LiNbCoAl (space group F-43m, cubic); PBEsol; mean atomic volume: 13 A^3/atom
CrPt3 (space group P63/mmc); MACE-MPA-0 (machine-learned potential); mean atomic volume: 15 A^3/atom; vs experiment: CrPt3 (Pm-3m): volume = 14.52 Å³/atom (diffraction)
Na4WO5 (space group I4, tetragonal); AM05; mean atomic volume: 13 A^3/atom
ScRhSnAl4 (space group P4/mmm, tetragonal), +1% biaxial strain in the (100) plane; SOGGA; mean atomic volume: 18 A^3/atom
YInAl2O6 (space group Cm); r2SCAN; mean atomic volume: 11 A^3/atom
MoCuAl2 (space group P4/mmm); rSCAN; mean atomic volume: 14 A^3/atom
Ba2AlSbO6 (space group Fm-3m, cubic); MACE-MPA-0 (machine-learned potential); mean atomic volume: 13 A^3/atom
Sr2PtH4 (space group I4/mmm); vdW-DF-cx; mean atomic volume: 14 A^3/atom